Computed values

According to HSE, LaB6 [Pm-3m] has a volume of 10.1 Å³ per atom. In experiments on it, the volume is 10.26 Å³/atom (diffraction).

At the revTPSS level, PbBi2S4 [Pnma] shows a volume of 24.9 Å³ per atom. As measured, it has a volume of 25.19 Å³/atom (diffraction).

At the PBE+D3 level, rock-salt scandium mononitride [Fm-3m] shows a volume of 11.2 Å³ per atom. When ScN (Fm-3m) is measured, the volume is 11.39 Å³/atom (diffraction).

According to GGA-PBEsol, bixbyite dysprosia has a volume of 14.7 Å³ per atom. In experiments on it, the volume is 15.01 Å³/atom (diffraction).

At the RPBE level, 211 MAX phase vanadium aluminum carbide shows a volume of 12.2 Å³ per atom.

According to r²SCAN, cubic potassium manganese trifluoride has a volume of 14.7 Å³ per atom. Experimentally, it has a volume of 14.70 Å³/atom (298 K, diffraction).

At the r²SCAN level, α-quartz GeO2 [P3121] shows a volume of 13.7 Å³ per atom. When GeO2 (P3121) is measured, the volume is 13.54 Å³/atom (298 K, diffraction).

According to HSE06+D3, honeycomb sodium iridate has a volume of 10.8 Å³ per atom.

At the r²SCAN level, W10O29 [P2/m] shows a volume of 13.8 Å³ per atom. When it is measured, the volume is 13.67 Å³/atom (diffraction).

At the r2SCAN0 level, lanthanum oxysulfate [C2/c] shows a volume of 13.6 Å³ per atom.

According to GGA-PBE, calcite-type ferric borate has a volume of 9.2 Å³ per atom. In the lab, FeBO3 (R-3c) shows a volume of 8.95 Å³/atom (diffraction).

According to HSE, NaSc(SeO3)2 [Pnma] has a volume of 14.6 Å³ per atom. Measurements on it find a volume of 14.24 Å³/atom (298 K, diffraction).

At the BEEF-vdW level, cesium silver bismuth chloride double perovskite shows a volume of 34.2 Å³ per atom. When it is measured, the volume is 31.43 Å³/atom (293 K, diffraction).

According to vdW-DF-cx, Cr23C6 [Fm-3m] has a volume of 9.8 Å³ per atom. As measured, it has a volume of 10.41 Å³/atom (diffraction).

At the HSEsol level, Rh2Si [Pnma] shows a volume of 12.7 Å³ per atom.